First-principles data

With PBEsol, we obtain for orthorhombic Co3PdPt2 intermetallic in Amm2, No. 38 (ferromagnetic (010) sheets with alternating magnetization) an average volume per atom of 12.9 Å3/atom.
Calculations on MgWN2 in P63/mmc (+2% biaxial strain in the (0001) plane) with MN12-SX yield a calculated band gap Eg of 1.22 eV.
Calculations on tetragonal Y3Cu2Au intermetallic in P4/mmm, No. 123 with PBEsol yield a bulk modulus of 83 GPa.
With LDA, we obtain for rhombohedral ScHfP2 (scandium hafnium phosphide) in R-3m, No. 166 an average volume per atom of 17.3 Å3/atom.
With r2SCAN, we obtain for rhombohedral Zn7S2Te5 in R3m, No. 160 a ΔHf of -0.62 eV atom⁻¹.
With HSE06+D3, we obtain for orthorhombic zirconium trisulfide (ZrS3) in Cmcm, No. 63 a calculated band gap Eg of 1.87 eV. Measurements on ZrS3 (P21/m) find a band gap of 2.0 eV (roughly, at an unstated temperature).
Calculations on La3Al4Ge2 in C2/m with PBEsol yield a bulk modulus of 74 GPa.
With HSE06, we obtain for tetragonal RbKCdO2 (rubidium potassium cadmium oxide) in I4mm, No. 107 (-1.5% (001) biaxial strain) an average volume per atom of 23.1 Å3/atom.
With vdW-DF2, we obtain for monoclinic WAlO4 (tungsten aluminum oxide) in P21/c, No. 14 (remark: doubtful: it includes the strain energy of another functional's geometry) a ΔE vs. C2/m order of 114.5 meV atom⁻¹.
Calculations on trigonal In3Al2BAs6 in P3m1, No. 156 with PBEsol yield an average volume per atom of 24.0 Å3/atom.
Calculations on rhombohedral ZnGaAsS in R3m, No. 160 (-1.6% (0001) biaxial strain) with HSE06 yield a lattice parameter a of 3.878 Å, a c lattice constant of 19.41 Å, a D_calc of 4.772 g/cm³, an average nearest-neighbor distance ⟨dNN⟩ of 2.369 Å, a d_min(As–first shell) of 2.394 Å and a maximum first-shell As–neighbour separation r_max of 2.445 Å.
Calculations on orthorhombic RbTaCl6 (rubidium tantalum chloride) in Cmme, No. 67 (at p = 2.5 GPa) with rVV10 yield a lattice parameter a of 9.043 Å, a lattice parameter b of 12.30 Å, a c lattice constant of 7.242 Å, a D_calc of 3.951 g/cm³, an average nearest-neighbor distance ⟨dNN⟩ of 2.600 Å and an average distance from the Cl site to its first coordination shell of 2.794 Å.
Calculations on hexagonal PdPtFe6 intermetallic in P-6m2, No. 187 with r2SCAN yield a ΔHf of -0.03 eV atom⁻¹.
With vdW-DF2, we obtain for cubic NaSr4Ta3O12 (sodium strontium tantalum oxide) in Im-3m, No. 229 a calculated band gap Eg of 3.17 eV.
With PET-OMat-S (machine-learned potential), we obtain for monoclinic BaSrZnLaTe4 in P2/m, No. 10 (remark: without LO-TO splitting) a highest optical phonon frequency at Γ of 136 cm-1.
Calculations on rhombohedral lutetium scandate (LuScO3) in R3m, No. 160 with SevenNet-l3i5+D3(BJ) (machine-learned potential) yield an elastic tensor component C44 of 67.00 GPa, a ν (Hill average) of 0.333, a vL (polycrystal) of 5.969 km/s, a speed of sound (shear waves, polycrystal) of 2.989 km/s and a Debye temperature ΘD from the average sound velocity of 423.8 K.
With DD-PBE0, we obtain for triclinic C32H34N2O2S2 in P-1, No. 2 (at p = 4.5 GPa) a calculated smallest valence-to-conduction band gap at the same k-point of 2.088 eV.
Calculations on rhombohedral Mg2RuFeO6 (magnesium ruthenium iron oxide) in R3, No. 146 (77% unlike-species pairs, R3 ordering) with HSE06 (remark: doubtful) yield a highest spin magnetic moment among all atomic sites of 4.191 μ_B.
With PET-MAD-S 1.6 (machine-learned potential), we obtain for Pd8SbP2 in C2/m a bulk modulus of 149 GPa.
Calculations on orthorhombic Ba3Ag3Cd2GaGe6 in F222, No. 22 with r2SCAN yield a D(E) averaged from about 0.4 eV below to about 0.4 eV above EF of 0.257 states/eV per atom.
With r2SCAN+D3(BJ), we obtain for triclinic C5H6N2O5 in P-1, No. 2 a hole effective mass (harmonic mean over directions) of 2.183 m₀.
Calculations on tetragonal NaCu2InTiSe4 in P-42m, No. 111 with vdW-DF-cx (remark: doubtful: it includes the strain energy of another functional's geometry) yield a ΔHf of -0.57 eV atom⁻¹.
Calculations on trigonal BaSn2Te3 (barium tin telluride) in P-3m1, No. 164 (33% unlike-species pairs, P-3m1 ordering) with HSE06 yield a calculated band gap Eg of 1.15 eV.
Calculations on tetragonal W2RuAg intermetallic in P4/mmm, No. 123 with SCAN yield an average volume per atom of 15.0 Å3/atom.
Calculations on tetragonal GdCu2Ge2 (gadolinium copper germanide) in I4/mmm, No. 139 with PET-OMat-S (machine-learned potential) (remark: without LO-TO splitting) yield a highest optical phonon frequency at Γ of 251 cm-1.
With r2SCAN, we obtain for rhombohedral Mg3CdO4 (magnesium cadmium oxide) in R-3m, No. 166 an average volume per atom of 10.2 Å3/atom.
Calculations on La3Ru2Ge3 in C2/m (-1% biaxial strain in the (010) plane) with HSE06 yield a D(E) averaged from about 0.2 eV below to about 0.2 eV above EF of 0.354 states/eV per atom, an energy relative to the unstrained structure of 2.205 meV atom⁻¹ and an average in-plane stress (tensile positive) of -1.461 GPa.
With PBEsol, we obtain for ZnBe4S2Se3 in I-4m2 an average volume per atom of 16.8 Å3/atom.
With MACE-MPA-0 (machine-learned potential), we obtain for hexagonal Ta2VMn3 intermetallic in P63/mmc, No. 194 (remark: without LO-TO splitting) a highest optical phonon frequency at Γ of 275 cm-1.
With PET-OMat-S (machine-learned potential), we obtain for SrMg4Ag5 in P4/mmm a bulk modulus of 51 GPa.
Calculations on rhombohedral Y6WO12 (yttrium tungsten oxide) in R-3, No. 148 (at p = 8 GPa) with r2SCAN yield a median energy of optical transitions of 9.369 eV.
With r2SCAN, we obtain for trigonal Cd2Hg2STe3 in P3m1, No. 156 (+0.5% (0001) biaxial strain) an average volume per atom of 33.1 Å3/atom.